DFT results

| Crystal | Space group | System | expt. | Theory | Calculated minimum direct energy gap [eV] |
|---|---|---|---|---|---|
| ZnSiN₂ | P3m1 | - | - | PBEsol+D3(BJ) | 0.676 |
| ordered Cd₀.₂Hg₀.₈S | Imm2 | - | - | HSE06 | 0.699 |
| 2H-MoTe₂ | - | 2D sheet, 4-layer | bulk MoTe2 (P63/mmc): smallest direct gap = 1.06 eV (spectroscopic ellipsometry) | rev-vdW-DF2 | 1.047 |
| CsCl | Pm-3m | (110) surface, 14.0 Å film | bulk CsCl (Pm-3m): band gap = 8.2 eV | LDA | 4.559 |